First-principles data

## Ba7F12Cl2 (P-6), Se substituting for Cl (18-fold site), 1 in 4
r2SCAN results
remark: doubtful
largest spin moment on one atom: 0.821 μB

## niobium trisulfide-I (P-1, #2)
HSE12 results
calculated widest gap near the Fermi level: 1.384 eV
calculated gap between filled and empty levels: 1.384 eV
observed: band gap 1.0 eV (photoconduction edge)

## Al$_5$AsSb$_4$ (Imm2, #44)
PBEsol results
volume: 27.8 Å³/atom

## Mo5Ag (C2/m)
PET-MAD-S 1.6 (machine-learned potential) results
shear modulus (Hill average): 98.07 GPa
Young's modulus (Hill average): 253.3 GPa
Poisson's ratio (Hill average): 0.292
longitudinal speed of sound in a polycrystal: 5.714 km/s
transverse speed of sound in a polycrystal: 3.099 km/s
elastic Debye temperature: 409.2 K

## KNaLiRhH$_6$ (F-43m, #216)
PET-OMAD-S (machine-learned potential) results
transverse speed of sound in a polycrystal: 2.980 km/s
elastic Debye temperature: 446.1 K

## Al4BN4P (Cm)
r2SCAN results
remark: doubtful: the cell and its end members may not have kept one structure
energy of mixing from B5N4P and Al5N4P in the Imm2 structure: 189.4 meV/atom

## Ga$_6$NP$_3$As$_2$ (Pm, #6)
MN12-SX results
calculated band gap: 0.24 eV

## rhombohedral molybdenum disulphide, Rh$_\text{Mo}$, sublattice concentration 1/16
sX-LDA results
calculated widest gap near the Fermi level: 0.754 eV
calculated gap between filled and empty levels: 0.754 eV
net spin moment of the cell: 3 μB
largest spin moment on one atom: 0.663 μB